| formula | symmetry | case | measured | theory | remark | result |
|---|---|---|---|---|---|---|
| HgGe2O5 | No. 15 | - | - | r2SCAN meta-GGA | - | V/N 11.7 Å³ per atom |
| Y4AsSe3 | No. 194 | - | - | GGA-PBEsol | - | bulk modulus 83 GPa |
| Mn2Sb2O7 | P31 | - | - | r²SCAN+U | - | ΔEf -1.82 eV atom⁻¹ |
| Si3O6At | No. 12 | - | - | the Bethe-Salpeter equation (on r²SCAN's bands) | - | BSE binding energy of the lowest singlet exciton 2.499 eV; E(first bright exciton) − E(S1) 1963 meV; energy of the first non-dark singlet exciton relative to the lowest singlet 1807 meV; total oscillator strength of the first bright excitonic transition 0.22 per nm³; lowest bright exciton oscillator strength for optimally polarised light 0.6 per nm³; singlet–triplet energy gap ΔEST 589.4 meV |
| Ge3Te2Se6 | No. 66 | - | - | r²SCAN+rVV10 | - | smallest eigenvalue of the plasma frequency tensor 0.01 eV; second-highest principal plasma energy divided by the highest 0.79; solar-weighted absorptance of a planar surface 67 %; visible light transmission (VLT) at 200 nm film thickness 5 %; plasmonic quality factor −ε1/ε2 at 555 nm 0.00; reflectance at 555 nm 20 % |
| BaSr3Mn4O12 | R-3m | - | - | r²SCAN+U, with HSE06's ε∞ | - | static dielectric constant ε0 200.9 |
| La8Mg2P3S6 | No. 166 | - | - | r²SCAN+rVV10, from the optical spectrum | - | plasma frequency of the conduction electrons 3.44 eV |
| Te8S | No. 5 | temperature: 300 | - | r²SCAN+rVV10 | - | lattice contribution to the c-axis thermal conductivity at room temperature from Boltzmann transport theory at the r2SCAN level 1.47 W/mK |
| beta-NaFeO2-type CdGeN2 | - | - | - | r²SCANh | - | ΔEf -0.11 eV atom⁻¹ |
| FeGaAl2O6 | R3 | - | - | r²SCAN+U | - | modulus of rigidity (G) 126 GPa; modulus of elasticity in tension 322 GPa |
| LiHgPS4 | No. 82 | - | - | r²SCAN+rVV10 | - | theoretical density 4.10 g/cc; energy relative to competing phases 14 meV atom⁻¹; atomization energy per atom 3.17 eV atom⁻¹ |
| platinum hafnium oxide Pt2HfO6 | No. 12 | - | - | HSE06 hybrid DFT | - | theoretical minimum vertical gap between the valence and conduction bands 3.47 eV; theoretical density 8.85 g/cc |
| MgAu3 | Pm-3m | - | MgAu3 (Cmcm): volume = 16.92 Å³/atom (diffraction) | r2SCAN meta-GGA | - | V/N 17.3 Å³ per atom |
| Ba3CdTi4O12 | Im-3m | - | - | HSE06 hybrid DFT | - | theoretical band gap 3.31 eV |
| Sr3As4 | Fdd2 | - | volume = 28.30 Å³/atom (diffraction) | HSE06 hybrid DFT | - | V/N 28.8 Å³ per atom |
| Li2LuYFe2H12 | No. 122 | - | - | r2SCAN meta-GGA | - | V/N 7.9 Å³ per atom |
| C54 TiSi2 | No. 70 | - | formation enthalpy = -160 kJ/mol (mass spectrometry) | r2SCAN meta-GGA | - | ΔEf -0.52 eV atom⁻¹ |
| osmium aluminum phosphide OsAlP | No. 41 | (011)-oriented surface | - | r²SCAN+rVV10 | may be polar | γ_surf 1.71 J/m² |
| Nb15Si4N21 | No. 156 | - | - | r²SCAN, with independent particles | - | k_film(248 nm) 1.68; film refractive index at 248 nm 2.67 |
| rhodium iridium oxide RhIr3O8 | No. 65 | - | - | r2SCAN meta-GGA | - | V/N 10.6 Å³ per atom |
| Hg2Ge2AsP3 | No. 5 | - | - | r2SCAN meta-GGA | - | modulus of rigidity (G) 38 GPa; modulus of elasticity in tension 96 GPa |
| Li4RuGa2 | R-3m | - | - | r2SCAN meta-GGA | - | magnetic moment 0.00 Bohr magnetons per atom |
| scandium zirconium nitride Sc2ZrN2 | No. 164 | - | - | r2SCAN meta-GGA | - | ρ(300 K) 21.8 μΩ cm |
| palladium telluride PdTe4 | No. 53 | - | - | r²SCAN+rVV10 | - | net transport spin polarization along the majority-spin direction 0.00 %; root-mean-square Fermi speed ⟨v_F²⟩^(1/2) 5.14 10⁵ m/s; smallest principal plasma frequency 2.36 eV; ρλ product 29.8 10⁻¹⁶ Ω m²; ρ0λ along the optimal transport axis 24.3 10⁻¹⁶ Ω m²; product of bulk resistivity and mean free path along the least favourable axis 49.5 10⁻¹⁶ Ω m² |
| osmium aluminum silicide Os4AlSi3 | No. 123 | (104)-oriented surface | - | r2SCAN meta-GGA | - | γ_surf 2.17 J/m² |
| Rb3K3BaHfNb6O21 | No. 1 | - | - | r2SCAN meta-GGA | - | theoretical minimum vertical gap between the valence and conduction bands 2.91 eV |
| bismuth scandium sulfide BiScS3 | No. 62 | gap: own, wavelength: 589, thickness: 500 | - | r2SCAN meta-GGA | - | theoretical energy of the absorption threshold above the fundamental gap 0.38 eV; theoretical Kane energy parameter of the lowest vertical band-to-band transition 0.00 eV; refractive index at 589 nm 3.34; double refraction for 589 nm light 0.055 |
| lead thorium telluride PbThTe3 | No. 70 | temperature: 300 | - | Boltzmann equation in r²SCAN | - | direction-averaged lattice contribution to the thermal conductivity at room temperature from Boltzmann transport theory at the r2SCAN level 0.63 W/mK; minimum over directions of the lattice thermal conductivity κl at room temperature from r2SCAN Boltzmann transport 0.47 W/mK; lattice thermal conductivity anisotropy ratio κ_max/κ_min at room temperature (BTE, r2SCAN) 1.65; average relative linewidth ⟨Γ/ω⟩ at room temperature from the r2SCAN phonon Boltzmann equation 3.28 %; ratio of coherence conductivity κc to total lattice thermal conductivity κL at room temperature (BTE with the r2SCAN functional) 15.70 % |
| ZnGaAlSiN4 | No. 82 | - | - | HSE06 hybrid DFT | - | V/N 10.6 Å³ per atom |
| ZrSi2O6 | No. 15 | - | - | r2SCAN meta-GGA | - | modulus of rigidity (G) 57 GPa; modulus of elasticity in tension 144 GPa |
| vanadium oxide V2O5 | No. 85 | - | - | r²SCAN+U+rVV10 | - | modulus of rigidity (G) 38 GPa; modulus of elasticity in tension 86 GPa |
| zinc beryllium telluride ZnBeTe2 | No. 156 | - | - | r2SCAN meta-GGA | - | modulus of rigidity (G) 31 GPa; modulus of elasticity in tension 78 GPa |